Mg3ZnSTe3 (R3m); DFT-PBEsol; ρ 3.953 g/cc; nearest-neighbor distance averaged over all atoms 2.526 Å; lattice parameter a 8.737 Å; c 10.54 Å; average Mg-site bond length (4 nearest neighbors) 2.698 Å
ZrTiPd2Si2 (R3m), +0.8% biaxial strain in the (11-20) plane; hybrid DFT (HSE06); calculated Eg^dir 1.671 eV; median optical transition energy E_med 3.495 eV; ΔE vs. the undeformed cell 1.718 meV/atom; mean in-plane stress σ∥ (positive = tensile) 2.147 GPa
Pt3CuAl4 (Pmmm); MS1 (remark: doubtful: it includes the strain energy of another functional's geometry); ΔHf -0.9 eV/atom
CoRhNiAg (Cmm2), on the lattice of RuRhNiAg; optPBE-vdW; net spin moment 0.8 μB per atom
CaLi4P2 (Cmmm); DFT (LDA) (remark: doubtful: it includes the strain energy of another functional's geometry); ΔHf -0.7 eV/atom
La3Pt3InGaSn (Pm), -3% biaxial strain in the (100) plane; hybrid DFT (HSE06); electronic density of states near the Fermi level (within about 0.2 eV) 0.496 states/eV per atom; ΔE vs. the undeformed cell 22.81 meV/atom; mean in-plane stress σ∥ (positive = tensile) -5.370 GPa
Ba2CdF6 (I4/mmm); HSEsol; calculated Eg^dir 6.924 eV
Rh4CuNiAl6 (C2/m); DFT (r2SCAN); Debye temperature from elastic wave velocities 439.6 K
FeCo9Pt2 (P3m1); MACE-MPA-0 (machine-learned potential); volume per atom 12 Å^3/atom
In2SnS (I-42d), +4.5% biaxial strain in the (001) plane; r²SCAN+rVV10; calculated band gap Eg 0.0 eV
ScFe2Ga4 (I4/mmm), at 2 GPa; MS1; net spin moment 0.5 μB per atom
palmierite-type strontium orthovanadate; hybrid DFT (HSE06); calculated band gap Eg 5.2 eV; vs measured: band gap = 3.45 eV (powder, 295 K, UV-visible diffuse reflectance)
NpCuSbO (P4/nmm), +3.6% shear strain between [110] and [001]; hybrid DFT (HSE06); net spin moment 0.8 μB per atom
CuCd2GaS4 (Pmn21); DFT (r2SCAN); volume per atom 22 Å^3/atom
nickel tantalate (Cmmm); mBJ (remark: not the ground state; doubtful); hole effective mass mh* harmonically averaged over directions 4.044 m_e
LiSc2RuO6 (C2/m); DFT (r2SCAN); net spin moment 0.3 μB per atom